Computed values

* silver indium ditelluride (R-3m, No. 166): r2SCAN meta-GGA ΔEf -0.26 eV per atom [measured: AgInTe2 (I-42d): formation enthalpy -123 kJ/mol, or -0.3187 eV/atom]
* lithium magnesium copper phosphide (LiMgCu2P2) (P-3m1, No. 164): DFT (PBE) average volume per atom 14.3 Å³/atom
* K6CrSbTe3 (P6_3mc, No. 186): r²SCANh net spin moment 0.27 μB per atom
* aluminium sulphide (R-3c, No. 167): G0W0 with the Wannier-Mott model (from r²SCAN) (remark: with the Wannier-Mott model standing in for that equation, estimated for the indirect exciton, with the direct one at 4.04 eV) calculated optical band gap (G0W0-BSE) 3.73 eV [measured: Al2S3 (wurtzite): band gap 4.1 eV (298 K)]
* lithium manganese zinc arsenide (Li3Mn2ZnAs3) (P3m1, No. 156): r²SCAN+rVV10 mass per unit volume 4.42 g/cm^3, cohesive energy (E_coh) 3.15 eV per atom
* ruthenium vanadium antimonide (Ru2VSb) (I4/mmm, No. 139), no spin: r2SCAN meta-GGA mass per unit volume 10.46 g/cm^3, cohesive energy (E_coh) 5.10 eV per atom, density of states at the Fermi energy 0.588 per eV per atom
* Au-In compound AuIn2 (R-3m, No. 166): r2SCAN meta-GGA mass per unit volume 9.54 g/cm^3, energy relative to competing phases 140 meV atom⁻¹, cohesive energy (E_coh) 2.91 eV per atom, density of states at the Fermi energy 0.27 per eV per atom [measured: AuIn2 (Fm-3m): density 10.3 g/cm³]
* KCoAsO4 (R-3, No. 148): r²SCAN+U+rVV10 calculated band-gap energy 2.92 eV
* magnesium tin nitride (R-3m, No. 166): DFT (PBE) net spin moment 0.00 μB per atom
* lithium scandium titanium oxide (LiScTiO4) (Cm, No. 8): r2SCAN meta-GGA mass per unit volume 3.58 g/cm^3, energy relative to competing phases 65 meV atom⁻¹, cohesive energy (E_coh) 6.35 eV per atom
* cesium sodium platinum arsenide (CsNaPtAs2) (Cmcm, No. 63): HSE06 hybrid DFT calculated band-gap energy 0.95 eV
* cesium chromium fluoride (CsCrF6) (R-3, No. 148): r²SCAN+U (remark: the magnetic order is undecided) maximum local magnetic moment 0.87 μB, μ_0M_s 0.09 T, E(lowest non-FM order) − E(FM) 0.0 meV per magnetic atom
* NaMnF4 (P21/c): r2SCAN meta-GGA average volume per atom 12.9 Å³/atom [measured: volume 12.81 Å³/atom (diffraction)]
* lead protactinium oxide (Pb3Pa2O8) (P4/mmm, No. 123): r2SCAN meta-GGA average volume per atom 18.1 Å³/atom
* natalyite (NaVSi2O6): r²SCAN+U mass per unit volume 3.51 g/cm^3, energy relative to competing phases -42 meV atom⁻¹
* CsBi2CdO6 (P-1): HSE06 hybrid DFT calculated lowest direct bandgap 1.99 eV